How well do first-principles methods describe C3H5BrN2O (P21/c)?

Volume. In the lab it is 11.36 Å³/atom (173 K, diffraction). Calculations give 10.92 Å³/atom with r2SCAN+rVV10.